First-principles data

We ran DFT (PBEsol) on orthorhombic MgMn3F8 (Immm, No. 71) and found that its calculated largest gap near EF is 2.107 eV and its calculated energy of the lowest unoccupied state relative to the highest occupied state is 2.107 eV.

When Bi13O20 (I23) is calculated with DFT (PBE) (remark: doubtful), the density of states within about 0.4 eV of the Fermi energy is 0.086 states/eV per atom.

When a sheet of InGaSe2 (Cm) (2 layers) is calculated with r2SCAN+rVV10, the conduction band minimum below the vacuum level is 4.26 eV.

When a (11-20)-oriented surface of trigonal Al3PAs2 (P3m1, No. 156) (film 4.0 angstroms in thickness) is calculated with DFT (PBEsol), the VBM depth below vacuum is 5.78 eV.

When a (010)-oriented surface of monoclinic NiCuAl2 (Cm, No. 8) (film 7.3 angstroms in thickness) is calculated with DFT (r2SCAN), the work function is 4.25 eV.

When a (010)-oriented surface of orthorhombic NaNO2 (Imm2, No. 44) (film 13.6 angstroms in thickness) is calculated with DFT (PBEsol), the conduction band minimum below the vacuum level is 4.25 eV.

We ran DFT (PBE) on Bi substituting for Sn in a sheet of SnMgTiTe4 (1 in 4) and found that its density of states within about 0.4 eV of the Fermi energy is 0.538 states/eV per atom, its electron spin polarization in an energy window around EF is 47.54 %, its net spin magnetisation per cell is 2.275 μB and its max. atomic spin moment ms is 0.610 μB.

When the W_Ta defect in orthorhombic Li2TaNbO6 (Amm2, No. 38) (1 of 4 replaced) is calculated with DFT (PBE) (remark: doubtful), the max. atomic spin moment ms is 0.619 μB.

We ran DFT-LDA on a 2D form of 2H graphite (C) (1L) (remark: doubtful) and found that its work function is 4.49 eV. Experiment gives C (graphene, P63/mmc) a work function of 4.31 eV (monolayer, film, 300 K, scanning Kelvin probe microscopy with gold-calibrated tip).

When the neutral Vac_Na defect in rhombohedral NaLiTa2O6 (R3, No. 146) (40 atoms per supercell) is calculated with DFT-LDA, the net spin magnetisation per cell is 0.981 μB and the max. atomic spin moment ms is 0.079 μB.

We ran rev-vdW-DF2 on the neutral Ga_i defect in monoclinic NiGa2S4 (C2/m, No. 12) (28 atoms per supercell) (remark: doubtful: the moment doesn't fit the electron count, so bands are partly filled on this k-mesh) and found that its net spin magnetisation per cell is 1.273 μB and its max. atomic spin moment ms is 0.784 μB.

We ran DFT (r2SCAN) on the Ge_Al defect (12-fold site) in monoclinic La3Al11 (C2/m, No. 12) (1 of 22 replaced) and found that its ΔE_sub is 0.21 eV.

When a 2D form of InSb3Se4Te2 is calculated with DFT (PBE) (remark: doubtful), the VBM depth below vacuum is 5.33 eV.

We ran PBEsol0 on the neutral Vac_P defect (site 5 of 7) in monoclinic InAl6P7 (Cm, No. 8) (42 atoms per supercell) and found that its calculated energy of the lowest unoccupied state relative to the highest occupied state is 0.000 eV and its max. atomic spin moment ms is 0.085 μB.

When the neutral Vac_N defect (next to 5 Ta and 1 Ti) in tetragonal TiTa2N3 (I4/mmm, No. 139) (30 atoms per supercell) is calculated with DFT (r2SCAN), the density of states within about 0.4 eV of the Fermi energy is 0.365 states/eV per atom.

We ran DFT (PBE) on the (11-20) surface of TaCu (P-6m2) (9.8 Å film) and found that its density of states within about 0.2 eV of the Fermi energy is 0.820 states/eV per atom.

When a (110) film of Ni2ZnGa (about 8 Å thick, with Si for the outermost Ga) is calculated with DFT-LDA, the work function is 4.75 eV.

When a (001)-oriented surface of bcc Hg (film 5.7 angstroms in thickness) is calculated with DFT (PBE), the conduction band minimum below the vacuum level is 3.90 eV.

We ran DFT (PBEsol) on a slab cut parallel to the (100) plane of NbWO4 (approximately 10 Å in thickness, {110}-oriented in the parent tetragonal frame, sulfur in place of the outermost oxygen) and found that its density of states within about 0.2 eV of the Fermi energy is 0.524 states/eV per atom.

We ran RPBE on the neutral Mn_Ni defect in orthorhombic MnNiF4 (Cmmm, No. 65) (24 atoms per supercell) and found that its net spin magnetisation per cell is 8.999 μB and its max. atomic spin moment ms is 4.519 μB.

When a (11-20)-oriented surface of trigonal LiInTe2 (P3m1, No. 156) (film 9.2 angstroms in thickness) is calculated with hybrid DFT (HSE06), the calculated lowest direct band-gap energy E_dir is 1.833 eV. As measured, bulk LiInTe2 (tetragonal, I-42d) has a band gap of 1.5 eV (direct).

When a (100)-oriented surface of rutile VO2 (P4_2/mnm, No. 136) (film 4.6 angstroms in thickness) is calculated with PET-OMat-S (machine-learned potential), the surface energy γ is 1.01 J/m2.

We ran DFT (PBEsol) on a (001)-oriented surface of orthorhombic TiNiSi2 (Pmmn, No. 59) (film 9.7 angstroms in thickness) and found that its avg. NN distance rNN is 2.352 Å, its distance between the top and bottom atomic planes of the slab is 7.791 Å and its minimum distance between any two atoms is 2.277 Å.

We ran DFT-LDA on a (11-20)-oriented surface of rhombohedral Mg2SSe (R3m, No. 160) (film 14.2 angstroms in thickness) and found that its VBM depth below vacuum is 6.39 eV.